First-principles data

KCuHg(CN)3 (C2/m)
functional: r2SCAN+rVV10
volume: 17.9 Å³ per atom

triclinic F4O3S2 (P1, no. 1)
functional: r2SCAN+D4
formation energy: -1.58 eV per atom

cubic Ga6IrPt6Sc4 (Im-3m, no. 229)
functional: r2SCAN
net magnetic moment: 0.00 μB per atom

triclinic As2Se2Te (P1, no. 1)
functional: r2SCAN+D4
formation energy: -0.04 eV per atom

CaPbV2O6 (I4mm)
functional: r2SCAN
calculated least direct gap: 1.11 eV

monoclinic AsCuMnO6Sr (C2, no. 5)
functional: r2SCAN
volume: 13.0 Å³ per atom

Mg2BN2H (Imm2)
functional: r2SCAN
shear modulus: 27 GPa
Young's modulus: 70 GPa

HgIBr (Pmn21)
functional: HSE06
calculated band gap: 2.28 eV
measured: HgIBr (alloy, Cmc21): band gap 2.7 eV (approximate absorption edge from UV-vis diffuse reflectance)

monoclinic BeCl3IK2 (P21, no. 4)
functional: DD-r2SCANH with spin-orbit coupling
excess of the least direct gap over the band gap by DD-r2SCANH: 0.00 eV

monoclinic Ge2K5NiO8 (Cc, no. 9)
functional: r2SCAN+U
density: 3.00 g/cm³
energy above competing phases: 61 meV/atom

cubic IrLiSnZr (F-43m, no. 216)
functional: r2SCAN
calculated least direct gap: 2.23 eV

NaCuMnS2 (Fdd2)
functional: r2SCAN
formation energy: -0.91 eV per atom